Chevrel-phase TlMo6Se8; DFT (r2SCAN); density ρ 7.02 g/cc; energy relative to the most stable decomposition products 44 meV atom⁻¹; E_coh per atom 4.34 eV per atom; total DOS at the Fermi energy 0.59 per eV per atom
CsNi2S2 (space group I4/mmm); DFT-PBE; formation enthalpy -0.60 eV per atom
Si6P2S (space group Pmma); DFT (r2SCAN); density ρ 2.08 g/cc; energy relative to the most stable decomposition products 64 meV atom⁻¹; E_coh per atom 4.34 eV per atom
CsHf3ZrN5 (space group Pm), spin polarization neglected; r²SCAN+rVV10; formation enthalpy -1.72 eV per atom
HfO2: the (−111) surface of monoclinic HfO2 with 3 F and 3 H added, structure 2c4268; PBEsol; energy change from the start -1.59 eV
ZrGaSi2 (space group Cmcm), no spin; DFT (r2SCAN); density ρ 4.97 g/cc; E_coh per atom 4.85 eV per atom; total DOS at the Fermi energy 0.309 per eV per atom
ZnGa2O4 (space group R3m); DFT (r2SCAN); density ρ 6.18 g/cc; energy relative to the most stable decomposition products 18 meV atom⁻¹; E_coh per atom 4.64 eV per atom; vs experiment: ZnGa2O4 (Fd-3m): density = 6.1544 g/cm³
Ge:Ga (N_Ga = 10^20.02 cm⁻³, T_growth = 650 °C); HSE (25% exact exchange in Si, 33% in Ge) defect energies with mass action (remark: an upper limit); log10 of the compensating charge concentration in cm⁻³ 12
Ac3PtGe2 (space group Pnma); DFT (r2SCAN); density ρ 9.36 g/cc; E_coh per atom 4.96 eV per atom
Ba3NiIr (space group R3m); r²SCAN+rVV10; highest magnetic moment on any atom 0.09 μ_B; μ_0M_s 0.06 T; spin polarization ratio at the Fermi energy (absolute value) 14 %; energetic preference for ferromagnetism over the lowest-lying alternative ordering 155.7 meV per magnetic atom
Rb2ZnO2 (space group Ibam); DFT (r2SCAN); average volume per atom 18.9 A^3/atom; vs experiment: Rb2ZnO2 (P21/c): volume = 21.15 Å³/atom (diffraction)
AuBe5-type UPt5; DFT (r2SCAN); density ρ 19.38 g/cc; energy relative to the most stable decomposition products -10 meV atom⁻¹; E_coh per atom 6.27 eV per atom; total DOS at the Fermi energy 0.46 per eV per atom
aluminum oxyfluoride (space group Fddd); DFT (r2SCAN); incompressibility 218 GPa
Na3AsS4 (space group P-421c), ion: Na, by: vacancy, directions: 3; r²SCAN (on a learned potential's structures, which DFT didn't relax again where its forces were small, with any size correction from that potential's own relaxations); sodium vacancy migration energy for three-dimensional diffusion 0.11 eV
Rh2Pt2Au (space group I4/mmm), (001) surface; learned potential, on a structure that it relaxed and DFT didn't; N adsorption energy from a machine-learned potential (structure relaxed with the same potential) 1.96 eV; O adsorption energy from a machine-learned potential (structure relaxed with the same potential) 2.52 eV; MLIP adsorption energy difference (N minus O) at MLIP-optimized geometries -0.57 eV
PtPb3 (space group Cmcm); DFT (r2SCAN); average volume per atom 26.9 A^3/atom